DFT results

* trigonal Al2GaScN4 [No. 156]: PET-OMat-S (machine-learned potential) volume 11.9 Å³ per atom
* trigonal TlAgGeF6 [No. 149], -4.5% biaxial strain in the (0001) plane, other dimensions held: GGA-PBEsol (remark: without LO-TO splitting) highest zone-center phonon 584 cm⁻¹
* GaMo2C MAX phase, -2% uniaxial strain along [1-100]: DFT-LDA density of states within about 0.2 eV of the Fermi level 0.560 states/eV per atom
* monoclinic Ni2Pt2Cr [No. 12], on the lattice of WPt2Ni2: GGA-PBEsol density of states within about 0.2 eV of the Fermi level 1.342 states/eV per atom, spin polarisation near the Fermi level 31.47 %, largest spin moment on one atom 1.433 μB
* Hf3Ru6InGa2 [Immm]: GGA-PBEsol longitudinal speed of sound in a polycrystal 5.088 km/s, transverse speed of sound in a polycrystal 2.602 km/s, elastic Debye temperature 349.1 K
* Pb3Zn2Se5 [R3m]: optB88-vdW formation energy -0.60 eV per atom
* LaLu5Bi2O6 [Cm]: r²SCAN (remark: doubtful: the cell and its end members may not have kept one structure) energy of mixing from La3BiO3 and Lu3BiO3 in the C2/m structure 24.91 meV/atom
* monoclinic K4H4TeSSe2 [No. 8]: r²SCAN density 2.487 g/cm³, mean distance to the nearest neighbour 1.998 Å, lattice constant a 9.002 Å, lattice constant b 10.52 Å, lattice constant c 7.484 Å, β of the conventional cell 115.7 °
* monoclinic SnCdPbMgTe4 [No. 10]: SG4 formation energy -0.40 eV per atom
* tetragonal CuLa2LiO2S2 [No. 115], -1.6% biaxial strain in the (100) plane: GW (G0W0 from HSE06) calculated band gap 3.47 eV
* Bi2O2ClBr [P4mm]: GGA-PBEsol static dielectric constant 38.3
* zinc-blende SiGe, +0.75% uniaxial strain along [110]: GFN1-xTB (tight binding) energy relative to the unstrained cell 0.352 meV/atom, uniaxial stress, positive in tension 0.771 GPa
* tetragonal PtRh2Nb3 [No. 123]: OFR2 formation energy -0.51 eV per atom
* TiTa2W5 [I4/mmm]: PET-OMat-S (machine-learned potential) formation energy -0.05 eV per atom
* Cu6Zn2N [P4/mmm]: HSE density of states within about 0.2 eV of the Fermi level 0.202 states/eV per atom
* monoclinic K2FrI2Br [No. 8]: GGA-PBEsol volume 44.9 Å³ per atom
* orthorhombic AgNaLa2Ba2S6 [No. 38]: BLYP (remark: doubtful: it includes the strain energy of another functional's geometry) energy of mixing from BaLaAgS3 and BaLaNaS3 in the Cmcm structure -0.720 meV/atom
* TiAgZn [P-6m2]: r²SCAN lowest optical phonon at the zone centre (negative if imaginary) 52.48 cm⁻¹
* monoclinic Cd3ZnS2Se2 [No. 8]: rev-vdW-DF2 energy of mixing from Cd2SSe and Zn2SSe in the Cm structure 14.66 meV/atom
* K2NaInI4 [P2/m], +0.75% uniaxial strain along [010]: GGA-PBEsol (remark: without LO-TO splitting) highest zone-center phonon 131 cm⁻¹
* tetragonal SnAg3 [No. 139]: GGA-PBEsol volume 18.2 Å³ per atom; vs experimental value: SnAg3 (Pmmn): volume = 18.49 Å³/atom (diffraction)
* tetragonal Zn3HfAg2 [No. 123]: DFT-LDA density of states within about 0.2 eV of the Fermi level 0.384 states/eV per atom
* CaSn2Pb2S5 [Imm2]: HSE volume 25.3 Å³ per atom
* tetragonal GaCu2Rh [No. 123], +2% uniaxial strain along [110]: r²SCAN (remark: without LO-TO splitting) highest zone-center phonon 244 cm⁻¹